DFT results

At the CHGNet 0.3.0 (machine-learned potential) level, ScTi3 [P63/mmc] shows a volume of 18.6 Å³/atom.
At the PBEsol level, Hg2SiS4 [I-42m] shows a lowest optical phonon at the zone centre (negative if imaginary) of 32.32 cm⁻¹, a mean electronic relative permittivity of 7.275 and a long-wavelength refractive index (mean over directions) of 2.697.
Measurements on ZrN (Fm-3m) find a plasma energy of 7.66 eV (film, 295 K, Drude-Lorentz fit to published optical spectra). At the PBEsol level, rock-salt ZrN [Fm-3m] shows a density of states within about 0.2 eV of the Fermi level of 0.325 states/eV per atom, a mean Fermi velocity of 10.39 10⁵ m/s, a Drude plasma energy (mean over directions) of 8.922 eV and a resistivity times mean free path, ρλ (mean over directions) of 6.580 10⁻¹⁶ Ω m².
According to PBEsol, ordered Cs<sub>0.2</sub>K<sub>0.8</sub>H [C2/m, no. 12] (remark: doubtful) has a hole mass (harmonic mean over directions) of 1.379 m_e.
At the DD-RSH-CAM level, W4SeTe7 [Cm] (+1.6% uniaxial strain along [001]) shows a calculated band gap of 1.06 eV.
At the r2SCAN level, titanium zinc indium oxide (Ti<sub>4</sub>ZnInO<sub>2</sub>) [P-6m2, no. 187] (biaxially strained by +2.4% in the (10-10) plane) (remark: without LO-TO splitting) shows a highest zone-center phonon frequency of 476 cm-1.
According to r2SCAN, tantalum titanium nitride (TaTi<sub>2</sub>N<sub>3</sub>) [R32, no. 155] has a phonon-limited resistivity at 300 K of 46.2 μΩ cm.
At the HSE12s+SOC level, Hf2BSe [P63/mmc] (on the lattice of Hf2CSe) shows a density of states within about 0.2 eV of the Fermi level of 0.324 states/eV per atom.
At the r2SCAN+D3(BJ) level, AgGeSeS2 [C2/m] shows a calculated band gap of 0.00 eV.
According to r2SCAN+rVV10, strontium copper germanide (SrCuGe<sub>3</sub>) [I4mm, no. 107] has a density of states within about 0.2 eV of the Fermi level of 0.205 states/eV per atom.
At the LDA level, scandium palladium arsenide (ScPdAs) [F-43m, no. 216] shows an elastic constant C44 of 64.11 GPa, a Poisson's ratio (Hill average) of 0.340, a longitudinal speed of sound in a polycrystal of 5.252 km/s, a transverse speed of sound in a polycrystal of 2.587 km/s and an elastic Debye temperature of 330.0 K.
At the HSE06 level, the Mg-Rh-Ga compound Mg<sub>3</sub>RhGa<sub>2</sub> [Immm, no. 71] (-2% strain applied along the [100] axis) (remark: doubtful: it relaxed to a cell whose proportions differ from the given one's by over 8%) shows a lowest optical phonon at the zone centre (negative if imaginary) of 76.38 cm⁻¹.